{"formula": "pyrite-type MgTe2", "sg": "Pa-3", "xc": "DFT (r2SCAN)", "volume per atom [Å^3/atom]": 29.5, "measured": "volume 28.89 Å³/atom (diffraction)"}